## Hg2MgSeTe2 [I-4m2], (100) surface, 9.2 Å film
rSCAN results
conduction band minimum below the vacuum level: 4.51 eV

## orthorhombic gold(III) oxide (Au2O3) [Fdd2, no. 43], (010)-oriented surface, film thickness 9.6 Å
r²SCAN results
conduction band minimum below the vacuum level: 6.31 eV

## trigonal AsGa3PSb(11-20) surface [P3m1, no. 156], film thickness 4.1 Å
LDA results
conduction band minimum below the vacuum level: 4.02 eV

## bismuth bromide (BiBr3), ultrathin sheet
GGA-PBE results
conduction band minimum below the vacuum level: 4.31 eV

## orthorhombic strontium fluoride (SrF2) [Pnma, no. 62], (001)-oriented surface, film thickness 3.7 Å
PBE0@PBE results
conduction band minimum below the vacuum level: 1.00 eV

## rock-salt AgCl [Fm-3m], (001) surface, 14.0 Å film
GGA-PBE results
conduction band minimum below the vacuum level: 4.50 eV
observed: AgCl (Fm-3m): electron affinity 3 eV

## corundum-type indium oxide(0001) surface [R-3c, no. 167], film thickness 9.6 Å
HSE06@PBE results
conduction band minimum below the vacuum level: 4.56 eV
observed: In2O3 (Ia-3): electron affinity 4.5 eV

## rhombohedral HgSeTeZn(11-20) surface [R3m, no. 160], film thickness 4.4 Å
HSE results
conduction band minimum below the vacuum level: 3.48 eV

## orthorhombic HfPbS3(010) surface [Pnma, no. 62], film thickness 5.7 Å
HSE results
conduction band minimum below the vacuum level: 3.77 eV

## ReSe4V, ultrathin sheet
GGA-PBE results
conduction band minimum below the vacuum level: 4.15 eV

## trigonal CdTe2Zn(11-20) surface [P3m1, no. 156], film thickness 8.8 Å
r²SCAN results
conduction band minimum below the vacuum level: 3.39 eV

## tetragonal AlAs2Ga2P(100) surface [I-4m2, no. 119], film thickness 4.0 Å
GGA-PBE results
conduction band minimum below the vacuum level: 3.55 eV

## orthorhombic zirconia (ZrO2) [Pca21, no. 29], (100)-oriented surface, film thickness 10.5 Å
r²SCAN+rVV10 results
remark: doubtful: the cells may differ in a second way, such as a distortion that only some of them made, so their differences needn't come from the stated change
conduction band minimum below the vacuum level: 3.66 eV
observed: ZrO2 (phase not stated): electron affinity 2.07 eV

## rhombohedral AgCl2Li(10-10) surface [R-3m, no. 166], film thickness 8.6 Å
r²SCAN results
conduction band minimum below the vacuum level: 3.74 eV

## B4 magnesium sulfide(10-10) surface, film thickness 10.5 Å
GGA-PBEsol results
conduction band minimum below the vacuum level: 3.25 eV

## MoO4W, ultrathin sheet
AM05 results
conduction band minimum below the vacuum level: 5.23 eV

## cubic aluminum phosphide(110) surface, film thickness 9.6 Å
HSE results
conduction band minimum below the vacuum level: 4.54 eV

## chalcopyrite copper gallium sulfide(110) surface, film thickness 9.5 Å
LDA results
conduction band minimum below the vacuum level: 4.34 eV

## orthorhombic tin selenide [Pnma, no. 62], ultrathin sheet, thickness of 2 layers
rev-vdW-DF2 results
conduction band minimum below the vacuum level: 3.73 eV
observed: SnSe (orthorhombic (GeS-type, Pnma)): electron affinity 4.03 eV ((100) face, photoemission plus optical absorption)

## cuprite cuprous oxide(111) surface, film thickness 12.2 Å
PBE+D3 results
conduction band minimum below the vacuum level: 4.24 eV
observed: Cu2O (cuprite, Pn-3m): electron affinity 3.1 eV (300 K, approximate value)

## trigonal Al5InSb6(10-10) surface [P31m, no. 157], film thickness 6.5 Å
HSE results
conduction band minimum below the vacuum level: 4.37 eV

## tetragonal thallium monoselenide (TlSe) [I4/mcm, no. 140], (101)-oriented surface, film thickness 10.3 Å
GGA-PBE results
conduction band minimum below the vacuum level: 4.38 eV

## rhombohedral gallium telluride (GaTe) [R3m, no. 160], ultrathin sheet, thickness of 3 layers
PBE+D3(BJ) results
remark: doubtful
conduction band minimum below the vacuum level: 4.12 eV

## orthorhombic La2S5Sn(100) surface [Pbam, no. 55], film thickness 4.0 Å
GGA-PBE results
conduction band minimum below the vacuum level: 4.96 eV